DFT results

## pyrite IrO2
r²SCAN results
volumetric expansion from zero-point vibrations relative to the static lattice: 0.63 % of volume
average atomic volume at room temperature: 9.79 Å³ per atom
density at room temperature: 12.68 g/cm3
static bulk modulus B_0: 321 GPa
volumetric elastic modulus at 0 K: 313 GPa
volumetric elastic modulus at room temperature: 311 GPa
lab value: IrO2 (P42/mnm): volume = 10.68 Å³/atom (diffraction); IrO2 (tetragonal, P42/mnm): density = 11.7 g/cm³ (298 K)

## Ag2P3O9 (P63/mcm)
r²SCAN results
calculated full band gap of the gapped spin channel: 3.52 eV

## t-Se
r2SCAN and r2SCAN+rVV10 results
n_o: 2.990
refractive index for polarisation parallel to the c-axis: 3.765
lab value: refractive index = 2.5 (hexagonal, in the basal plane, absorption-edge study), refractive index = 3.41 (trigonal, class 32, single crystal, at 10600 nm, along c)

## Sr2Nb2O7 (Cmc21), n-type carriers
r2SCAN + spin-orbit coupling results
Seebeck coefficient at room temperature and a carrier concentration of 1e+18 cm⁻³: -542 μV K⁻¹
Seebeck coefficient at room temperature and a carrier concentration of 1e+19 cm⁻³: -345 μV K⁻¹
Seebeck coefficient at room temperature and a carrier concentration of 1e+20 cm⁻³: -161 μV K⁻¹
Seebeck coefficient at room temperature and a carrier concentration of 1e+21 cm⁻³: -65 μV K⁻¹

## mohite (Cu2SnS3)
r²SCAN results
remark: without LO-TO splitting
top zone-centre optical mode: 354 1/cm

## InGaN2 (Pmc21)
HSE results
high-frequency dielectric constant ε_∞: 5.97
refractive index n: 2.44
birefringence Δn: 0.038
normal-incidence reflectance below the band gap: 0.176
high-frequency polarizability α_∞: 7.94 Å³ per formula unit

## B-V2O5 (C2/c), absolute temperature 600 K
r²SCAN results
κ_L: 3.9 W/m·K
lattice thermal conductivity κ_l in the absence of isotopic disorder: 3.9 W/m·K
lattice thermal conductivity at a grain size of 100 nm: 3.5 W/m·K
lattice heat diffusivity: 1.1 mm²/s
isochoric heat capacity per unit volume: 3.66 MJ/(m³ K)
heat-capacity-weighted anharmonic phonon linewidth as a percentage of frequency: 5.0

## MgZnO2 (Pmc21), electrons
PBEsol on HSE06 bands results
conductivity effective mass along a at room temperature: 0.32 m₀
conductivity effective mass along b at room temperature: 0.34 m₀
m*_cond (∥ c, 300 K): 0.33 m₀

## Cu3Au-type Pd3Sn
r²SCAN results
orientation-averaged linear expansion coefficient α(300 K): 14.4 ×10⁻⁶ K⁻¹
mean CLTE, 300 K to 1000 K: 14.7 ×10⁻⁶ K⁻¹
mean linear CTE at room temperature (full QHA): 16.3 ×10⁻⁶ K⁻¹
average Gruneisen parameter at room temperature: 2.81
thermal pressure coefficient γ_V at room temperature: 7.1 MPa/K
volumetric expansion from zero-point vibrations relative to the static lattice: 0.39 % of volume
lab value: linear thermal expansion coefficient = 12.8 10⁻⁶/K (293 K)

## α-MnSO4, absolute temperature 300 K
r2SCAN+U results
κ_L: 3.9 W/m·K
lattice thermal conductivity κ_l in the absence of isotopic disorder: 3.9 W/m·K
lattice thermal conductivity at a grain size of 100 nm: 3.2 W/m·K
lattice heat diffusivity: 1.7 mm²/s
isochoric heat capacity per unit volume: 2.26 MJ/(m³ K)
heat-capacity-weighted anharmonic phonon linewidth as a percentage of frequency: 2.8

## NH4NaSO4·2H2O (P212121)
r2SCAN and r2SCAN+rVV10 results
maximum polar-mode LO frequency ω_LO: 3597 1/cm

## Bi3InTe6 (R3m)
r2SCAN + spin-orbit coupling results
remark: The undoped crystal's own electrons and holes change the coefficient by 10 μV/K or more up to 10¹⁹ per cm³ at 300 K, up to 10²⁰ at 600 K and up to 10²⁰ at 900 K, and the second set's often at heavier doping and lower temperature too. Those values, of which some even have their sign reversed, hang on the gap, and on giving electrons and holes the same relaxation time. r2SCAN usually makes a gap too narrow. HSE06 gives these bands a gap of 0.03 eV
undoped electrical conductivity over relaxation time at room temperature: 0.73 ×10¹⁸ per Ω m s
undoped electrical conductivity over relaxation time at 600 K: 2.0 ×10¹⁸ per Ω m s
undoped electrical conductivity over relaxation time at 900 K: 3.7 ×10¹⁸ per Ω m s